First-principles data

DFT (PBEsol) gives SnSb in P4/mmm a formation energy of -0.01 eV/atom.
SevenNet-l3i5 (machine-learned potential) gives NbVO4 in F222 (remark: doubtful: the cell and its end members may not have kept one structure) an energy of mixing from NbO2 and VO2 in the I41/amd structure of -157.5 meV/atom.
DFT (PBEsol) gives CeNi2GaP in Fmm2 a lattice constant a of 5.627 Å, a lattice constant b of 5.632 Å, a lattice constant c of 9.559 Å, a density of 7.854 g/cm³, a mean distance to the nearest neighbour of 2.421 Å and a mean distance from P to its 5 nearest neighbours of 2.288 Å.
DFT (PBE) gives a neutral missing Zr atom (v(Zr)) in HfTiZr2O8 in P-42m (24-atom host supercell, chemical potentials taken from the elemental phases) a formation energy of 16.31 eV.
PW91 gives SrCaZn4P4 in C2/m (remark: doubtful: it includes the strain energy of another functional's geometry) a formation energy of -0.73 eV/atom.
DFT (r2SCAN) predicts that Au5CuSn6(10-10) surface in P-3m1 (3.7-Å-thick slab) has a work function of 4.47 eV.
DFT (PBEsol) predicts that Li incorporated on the Na sublattice (Li(Na)) in NaOH in Pbcm (1 of 8 replaced) has a substitution energy of -0.35 eV.
DFT (PBE) predicts that a neutral missing Li atom (v(Li)) in a sheet of Li2ReCl6 (cell size N_atoms = 36) has a work function of 6.42 eV.
DFT (LDA) predicts that a (11-20) surface slab of ordered Ga0.5Al0.5N (approximately 8 Å thick, with Y on the outermost Al sites) has a calculated smallest direct gap of 1.791 eV.
DFT (PBEsol) predicts that WC-type TaN(11-20) surface (7.3-Å-thick slab) has a work function of 4.49 eV. When TaN (phase not stated) is measured, the work function is 4.3 eV (film, approximate, gate metal).
LAK predicts that Mn incorporated on the Ru sublattice (Mn(Ru)) in RuNiAl6 in P-6m2 (1 of 4 replaced) has a density of states within about 0.4 eV of the Fermi level of 0.283 states/eV per atom.
SevenNet-0 (machine-learned potential) gives a neutral Nb antisite on the Hf site (Nb(Hf)) in HfNb3Al2C2 in P3m1 (32-atom host supercell, chemical potentials taken from the elemental phases) a formation energy of 0.23 eV.
DFT (PBEsol) gives the (100) surface of Ga6P3Sb2As in C2 (18.4 Å film) (remark: doubtful: it includes the strain energy of another functional's geometry) a surface energy of 0.65 J/m2.
revPBE predicts that a neutral missing Ge atom (v(Ge)) (site 1 of 2) in α-Ge3N4 (28-atom simulation cell, Ge-rich chemical potentials) (remark: doubtful: it includes the strain energy of another functional's geometry) has a formation energy of 7.98 eV.
LAK predicts that ordered Ta0.5Nb0.5C in P-3m1 has a density of states within about 0.4 eV of the Fermi level of 0.370 states/eV per atom.
DFT (PBEsol) gives a neutral In antisite on the Ga site (In(Ga)) in Sc2InGaO6 in R3 (40-atom host supercell, chemical potentials taken from the elemental phases) a formation energy of 0.98 eV.
DFT (PBE) gives ordered W0.5Mo0.5S2 in R3m a calculated widest gap near the Fermi level of 0.825 eV and a calculated gap between filled and empty levels of 0.825 eV. As measured, W0.5Mo0.5S2 (R3m) has an optical gap of 1.87 eV (nanostructure, 1 layer, 295 K, reflectance contrast).
DFT (PBEsol) predicts that ordered Pt2Ge0.5Si0.5 in C2/m has a lowest optical phonon at the zone centre (negative if imaginary) of 51.95 cm⁻¹.
DFT (PBE) predicts that Co3RhAl4 in Im-3m has a lattice constant a of 5.792 Å.
DFT (r2SCAN) gives Al2Cu(10-10) surface in P-3m1 (7.4-Å-thick slab) a calculated band gap of 0.00 eV. When bulk Al2Cu (Al2Cu type, I4/mcm) is measured, the band gap is 0 eV (a metal, no gap).
DFT (r2SCAN) gives ordered TaAs0.5P0.5(1 0 0) surface in Imm2 (10.1-Å-thick slab) a density of states within about 0.2 eV of the Fermi level of 0.357 states/eV per atom.
AM05 gives neutral H in an interstitial position (H(i)) in Zr2TaC2N in I4/mmm (30-atom host supercell, chemical potentials taken from the elemental phases) (remark: doubtful: it includes the strain energy of another functional's geometry) a formation energy of 1.11 eV.
DFT (PBE) gives the (11-20) surface of NaNCO in R3m (6.9 Å film) an ionization energy of 6.20 eV.
EAM (force field) gives WMo2(0 0 1) surface in Cmcm (11.1-Å-thick slab) a surface energy of 2.32 J/m2.
LAK gives a 2D slab of AlInTeSe (remark: doubtful: it includes the strain energy of another functional's geometry) a formation energy of -0.57 eV/atom.
DFT (r2SCAN) gives Ni incorporated on the Li sublattice (Ni(Li)) in LiFe2ZnAs2 in P4mm (1 of 4 replaced) a density of states within about 0.4 eV of the Fermi level of 0.602 states/eV per atom.
DFT (PBEsol) predicts that NbW(0 1 0) surface in Cmmm (11.3-Å-thick slab) has a mean distance to the nearest neighbour of 2.732 Å, a distance between the film's outermost nuclei of 9.082 Å and a shortest distance between two atoms of 2.665 Å.
DFT (PBE) gives LiFeF4(1 0 0) surface in Cmmm (9.7-Å-thick slab) (remark: not the ground state) a mean distance to the nearest neighbour of 1.884 Å, a distance between the film's outermost nuclei of 9.172 Å and a shortest distance between two atoms of 1.730 Å.
B3LYP gives Ti substituting for Sb (6-fold site) in Sb2Se3 in Pnma (12.5% Ti) (remark: doubtful) a calculated widest gap near the Fermi level of 0.802 eV. In experiments on undoped Sb2Se3 (Pnma), the band gap is 1.2 eV (300 K).
PET-OMat-S (machine-learned potential) gives IrNiGeSi in Pmn21 a shear modulus (Hill average) of 71.14 GPa, a Young's modulus (Hill average) of 186.6 GPa, a Poisson's ratio (Hill average) of 0.311, a longitudinal speed of sound in a polycrystal of 5.039 km/s, a transverse speed of sound in a polycrystal of 2.637 km/s and an elastic Debye temperature of 362.1 K.
DFT (PBE) gives InGaMgO4(11-20) surface in R3m (5.1-Å-thick slab) a calculated band gap of 1.48 eV.
DFT (PBE) predicts that ZrTi5N6(1 0 0) surface in C2/m (19.5-Å-thick slab) has a work function of 2.99 eV.